Simulation summary

LiO4ScSi [C2/m, #12] by DFT-r2SCAN → volume per atom 13.5 Å³/atom [experiment: LiO4ScSi (Pnma): volume 10.70 Å³/atom (diffraction)]
Si3H3OBr7·H2O [P1, #1] by r2SCAN+D4 → volume per atom 24.1 Å³/atom
cadmium zinc vanadium oxide CdZnV2O6 [P-1, #2] by DFT-r2SCAN → volume per atom 12.6 Å³/atom
Ce12Ni2Sn3 intermetallic [I4/mmm, #139] by DFT-r2SCAN → volume per atom 26.8 Å³/atom
sodium lithium bromide Na2LiBr3 [Cmc21, #36] by DFT-PBE → volume per atom 27.1 Å³/atom
NaMn2F6 [P-31c] by DFT-PBE → volume per atom 12.7 Å³/atom
Cs2LiBi intermetallic [Cmcm, #63] by r2SCAN+rVV10 → volume per atom 44.5 Å³/atom
B2CaS4 [I-4, #82] by DFT-r2SCAN → volume per atom 17.8 Å³/atom
Co5Ga3 intermetallic [Pbam, #55] by DFT-r2SCAN → volume per atom 11.8 Å³/atom
K3NaFeCl6 [P-1] by r2SCAN+U+rVV10 → volume per atom 34.3 Å³/atom [experiment: K3NaFeCl6 (R-3c): volume 25.49 Å³/atom (10 K, diffraction)]
magnesium aluminum selenide MgAl2Se4 [I-4, #82] by HSEsol → volume per atom 25.1 Å³/atom
AgAsS2 [Cm, #8] by DFT-PBE → volume per atom 21.1 Å³/atom [experiment: AgAsS2 (R-3): volume 21.44 Å³/atom (diffraction)]
molybdenum chromium carbide MoCrC2 [P-6m2, #187] by DFT-PBE → volume per atom 9.4 Å³/atom
perovskite-type BRh3Tm by DFT-PBE → volume per atom 14.6 Å³/atom [experiment: volume 14.24 Å³/atom (diffraction)]
uranium boride UB9 [R-3m, #166] by DFT-PBE → volume per atom 8.5 Å³/atom
Mn2SiO4 [P-42m] by DFT-r2SCAN → volume per atom 13.0 Å³/atom [experiment: Mn2SiO4 (Pnma): volume 11.61 Å³/atom (diffraction)]